CoF2 (space group P42/mnm) | HSE | theoretical smallest direct gap 5.060 eV | largest spin moment on one atom 2.773 μB; vs observed: ordered moment 2.57 μB (rutile, powder, for Co, neutron diffraction)
Cu3Au-type Cu₃Pt | GGA-PBE | density 12.27 g/cm³ | mean distance to the nearest neighbour 2.642 Å | lattice constant a 3.737 Å | mean distance from the Cu site to its 12 nearest neighbours 2.642 Å; vs observed: a = 3.717 Å (cubic)
H2TaNbSe6 (space group Fm-3m), at 4 GPa | MACE-MPA-0 (machine-learned potential) | volume 24 Å³/atom
Al₃P₂As (space group P3m1, trigonal) | GGA-PBE | mean electron effective mass 0.34 m_e
tetragonal BiOBr (space group P4/nmm), +2.4% biaxial strain in the (001) plane | HSE06@PBE | theoretical band gap 2.9 eV; vs observed: unstrained BiOBr (P4/nmm): optical gap 2.84 eV (Tauc plot)
Se (space group P3₁21, trigonal) | PBE+D3(BJ) | volume 24 Å³/atom; vs observed: volume 26.10 Å³/atom (diffraction)
InGa2As2Sb (space group P3m1) | MACE-MPA-0 (machine-learned potential) | bulk modulus 46 GPa
wurtzite BP (space group P6₃mc, hexagonal) | PBE+D3(BJ) | hole mass (harmonic mean over directions) 0.369 m_e
LaBiAl₂O₆ (space group P4/mmm, tetragonal) | GGA-PBE (remark: doubtful) | hole mass (harmonic mean over directions) 1.253 m_e
zinc blende ZnSe | HSE06+SOC | theoretical band gap 2.1 eV; vs observed: band gap 2.58 eV (sphalerite, at Γ)
CaAg4As2 (space group R-3m) | GGA-PBE | density of states within about 0.2 eV of the Fermi level 0.109 states/eV per atom
Eu₂Mn₃O₅ (space group Immm, orthorhombic) | PBE+U | largest spin moment on one atom 6.710 μB